When cobalt ruthenium silicide (CoRuSi₄) (Pmmn) is calculated with MACE-MPA-0 (machine-learned potential), the cell volume per atom is 14.0 Å³ per atom.
When cobalt silver germanide (CoAgGe₂) (Pmc2₁) is calculated with DFT-PBEsol, the cell volume per atom is 15.1 Å³ per atom.
We ran DFT-PBE on MoW2O9 (P-3m1) and found that its cell volume per atom is 14.1 Å³ per atom.
Experiment gives Al2Cu (I4/mcm) a volume of 14.96 Å³/atom (diffraction). We ran DFT-PBEsol on the Al-Cu compound Al₂Cu (P3̄m1) and found that its cell volume per atom is 14.4 Å³ per atom.
Measurements on AlH3 (Pnnm) find a volume of 9.52 Å³/atom (293 K, diffraction). We ran DFT-PBEsol on AlH3 (Fd-3m) and found that its cell volume per atom is 11.4 Å³ per atom.
When CuTiCrS4 (Imma) is calculated with SevenNet-0 (machine-learned potential), the cell volume per atom is 17.7 Å³ per atom.
We ran SevenNet-l3i5+D3(BJ) (machine-learned potential) on Zn₂SnSiO₆ (R3) and found that its cell volume per atom is 10.4 Å³ per atom.
When Cs₂SnICl₅ (I4mm) is calculated with PET-OMat-S (machine-learned potential), the cell volume per atom is 37.4 Å³ per atom.
When the Zn-Al compound Zn₂Al₅ (C2/m) is calculated with DFT-PBEsol, the cell volume per atom is 15.5 Å³ per atom.
We ran DFT-PBE on CuPt-ordered In₀.₅Ga₀.₅P (R3m) and found that its cell volume per atom is 23.6 Å³ per atom.
When RbGeCl3 (P21/m) is measured, the volume is 30.86 Å³/atom (diffraction). We ran DFT-PBEsol on rubidium germanium trichloride (P2₁/m) and found that its cell volume per atom is 29.8 Å³ per atom.
When CuFe (R-3m) is calculated with EAM (force field), the cell volume per atom is 11.8 Å³ per atom.
We ran SevenNet-l3i5 (machine-learned potential) on gallium aluminum oxide (GaAlO₃) (Cm) and found that its cell volume per atom is 10.3 Å³ per atom.
We ran MACE-MPA-0+D3(BJ) (machine-learned potential) on 3R-MoSSe and found that its cell volume per atom is 18.6 Å³ per atom.
When hafnium molybdenum tungsten nitride (Hf₃Mo₂WN₆) (P6̄2m) is calculated with DFT-r2SCAN, the cell volume per atom is 10.8 Å³ per atom.
In the lab, Co (Fm-3m) shows a volume of 11.13 Å³/atom (291 K, diffraction). When Co (Fm-3m) is calculated with DFT-PBE, the cell volume per atom is 10.9 Å³ per atom.